Computed values

Q: What does OFR2 give for YNiGe₂ (yttrium nickel germanide) (R3̄m, #166)?
A: The E_f is -0.69 eV atom⁻¹.

Task: estimate the DFT-PBEsol result for RhCuAl₆ intermetallic (Cmmm, #65).
Answer: softest optical mode frequency at q = 0 (negative if unstable) 91.64 cm^-1, EPC constant λ 0.470 and electron mean free path at 300 K 10.02 nm

Task: estimate the PET-OMAD-S (machine-learned potential) result for stannite-type Ag₂ZnSnS₄ (biaxially strained by +1.5% in the (001) plane).
Answer: softest optical mode frequency at q = 0 (negative if unstable) 51.16 cm^-1

Task: estimate the Tersoff (force field) result for β-BeO (+4.5% [100] uniaxial strain, lateral dimensions fixed).
Answer: E_strain 18.64 meV atom⁻¹ and uniaxial stress (tension positive) 15.87 GPa

Q: What does DFT-r2SCAN give for Sn (Cmcm)?
A: The atomic volume is 38.1 Å³ per atom.
As measured, Sn (I41/amd) has a volume of 27.06 Å³/atom (298 K, diffraction).

Q: What does GFN1-xTB (tight binding) give for wurtzite SiGe (P6₃mc, #186) (strained +2.4% in shear between [112̄0] and [0001])?
A: The softest optical mode frequency at q = 0 (negative if unstable) is 62.32 cm^-1.

Task: estimate the rVV10 result for NbMoTe₄ (niobium molybdenum telluride) (P6̄m2, #187).
Answer: E_f -0.27 eV atom⁻¹

Q: What does DFT-r2SCAN give for Ca₂Pb₃O₈ (calcium lead oxide) (C2/m, #12) (pressure: 10 GPa)?
A: The softest optical mode frequency at q = 0 (negative if unstable) is 68.50 cm^-1, the relative permittivity εr (electronic contribution, averaged over directions) is 4.174 and the long-wavelength refractive index n∞ averaged over polarisation directions is 2.043.

Task: estimate the DFT-r2SCAN result for Ge₂Si₂C (R3m, #160).
Answer: unit-cell edge length a 3.606 Å, c lattice constant 45.09 Å, crystallographic density Dx 4.189 g/cc, average distance from each atom to its closest neighbor 2.140 Å, minimum first-shell coordination distance d_min of Si 1.879 Å and longest Si–neighbour distance in the first coordination sphere 2.375 Å

Q: What does r²SCAN+rVV10 give for Ru₂Co intermetallic (C2/c, #15)?
A: The density of states within about 0.2 eV of the Fermi energy is 0.891 states/eV per atom, the spin polarization P close to the Fermi level is -12.93 % and the maximum site-projected spin moment is 1.659 Bohr magnetons.

Q: What does LAK give for cubic perovskite BaFeO₃ (biaxially strained by +2.4% in the (111) plane)?
A: The density of states within about 0.2 eV of the Fermi energy is 0.278 states/eV per atom, the spin polarization P close to the Fermi level is -0.77 %, the maximum site-projected spin moment is 3.677 Bohr magnetons, the E_strain is 12.85 meV atom⁻¹ and the half-trace of the in-plane stress tensor (compression negative) is 6.991 GPa.

Q: What does DFT-PBEsol give for WMo₂ intermetallic (Cmmm, #65)?
A: The atomic volume is 15.5 Å³ per atom.

Task: estimate the DFT-r2SCAN result for Mg₂HgZn₃Se₆ (magnesium mercury zinc selenide) (P3m1, #156).
Answer: atomic volume 25.0 Å³ per atom

Q: What does DFT (LDA) give for WP₂ (tungsten phosphide) (C2/m, #12) (biaxially strained by +3% in the (100) plane)?
A: The density of states within about 0.2 eV of the Fermi energy is 0.304 states/eV per atom.

Task: estimate the optB86b-vdW result for MgSr₂Zn intermetallic (Fm3̄m, #225).
Answer: density of states within about 0.2 eV of the Fermi energy 0.743 states/eV per atom and average electron speed at the Fermi level 4.565 10⁵ m/s

Task: estimate the DFT (LDA) result for La₂Ni₂Zn intermetallic (Immm, #71) (remark: doubtful: it includes the strain energy of another functional's geometry).
Answer: E_f -0.32 eV atom⁻¹

Q: What does DFT-PBEsol give for TiAuZnGa intermetallic (Pmmm, #47)?
A: The softest optical mode frequency at q = 0 (negative if unstable) is 92.50 cm^-1, the EPC constant λ is 0.289 and the electron mean free path at 300 K is 7.668 nm.

Q: What does DFT-r2SCAN give for Pb₅Se₃Te₂ (Immm, #71)?
A: The unit-cell edge length a is 4.466 Å, the lattice constant b is 6.341 Å, the c lattice constant is 22.34 Å, the crystallographic density Dx is 8.019 g/cc and the average distance from each atom to its closest neighbor is 3.117 Å.

Q: What does DFT-PBEsol give for LiScCu4 (F-43m)?
A: The Hill-averaged Poisson ratio is 0.332, the longitudinal acoustic velocity (polycrystalline average) is 5.100 km s⁻¹, the transverse sound velocity vt of the polycrystalline aggregate is 2.559 km s⁻¹ and the ΘD (elastic) is 358.0 K.

Task: estimate the PET-OMAD-S (machine-learned potential) result for alpha-cristobalite SiO2 (P41212).
Answer: elastic constant C44 67.72 GPa, Hill-averaged Poisson ratio -0.274, longitudinal acoustic velocity (polycrystalline average) 5.251 km s⁻¹, transverse sound velocity vt of the polycrystalline aggregate 4.092 km s⁻¹ and ΘD (elastic) 528.6 K
Experimentally, SiO2 (P41212) has a C44 of 67.2 GPa (single crystal, Brillouin scattering), a Poisson's ratio of -0.164 (single crystal, Brillouin scattering) and a Debye temperature of 475 K (α-cristobalite, calorimetric, low-temperature limit, approximate). Experimentally, SiO2 (amorphous) has a transverse speed of sound of 3.75 km/s (approximate). Experimentally, SiO2 (quartz, P3121) has a longitudinal speed of sound of 6.05 km/s (isotropic average).

Task: estimate the DFT-r2SCAN result for CrNi₂Pd intermetallic (P4/mmm, #123).
Answer: atomic volume 12.3 Å³ per atom

Task: estimate the DFT-PBEsol result for Na₂InSbBr₆ (R3, #146).
Answer: direction-averaged hole mass mh (harmonic mean) 0.441 mₑ, Hill-averaged shear modulus GH 4.97 GPa, Young's modulus E in the Hill approximation 13.57 GPa, elastic constant C11 22.06 GPa, elastic constant C12 14.10 GPa and elastic constant C13 14.23 GPa

Task: estimate the DFT-HSE06 result for Pt₂Cu₃ intermetallic (R3̄m, #166) (biaxially strained by -1.2% in the (0001) plane).
Answer: atomic volume 13.2 Å³ per atom

Task: estimate the rev-vdW-DF2+SOC result for Ta₃TiV₂Cu₂ intermetallic (Pmm2, #25).
Answer: density of states within about 0.4 eV of the Fermi energy 1.155 states/eV per atom, maximum site-projected spin moment 0.349 Bohr magnetons and maximum absolute local orbital moment 0.017 Bohr magnetons

Task: estimate the MS2 result for Zr₆NiInGa intermetallic (P6̄, #174) (remark: doubtful: it includes the strain energy of another functional's geometry).
Answer: E_f -0.39 eV atom⁻¹

Task: estimate the DFT-HSE06 result for MgLa₂Y intermetallic (P4mm, #99) (biaxially strained by -1.6% in the (001) plane).
Answer: softest optical mode frequency at q = 0 (negative if unstable) 65.57 cm^-1

Q: What does rSCAN give for Sc₃IrGaAl₂Ge₂ (Amm2, #38)?
A: The density of states within about 0.2 eV of the Fermi energy is 0.260 states/eV per atom.

Task: estimate the DFT-r2SCAN result for Na2TaBiO6 (R3) (+1.6% biaxial strain in the (10-10) plane).
Answer: total (electronic + ionic) dielectric constant 41.2

Task: estimate the DFT-HSE06 result for Ta₂Au₂In intermetallic (I4/mmm, #139).
Answer: atomic volume 18.8 Å³ per atom

Task: estimate the DFT-r2SCAN result for Li₂PbI₄ (lithium lead iodide) (C2/m, #12).
Answer: atomic volume 38.4 Å³ per atom

Q: What does DFT-PBEsol give for CaMgSn intermetallic (P6₃mc, #186)?
A: The bulk modulus B0 is 41 GPa.

Task: estimate the vdW-DF2 result for KTlH₂Cl₄ (I422, #97).
Answer: E_f -1.24 eV atom⁻¹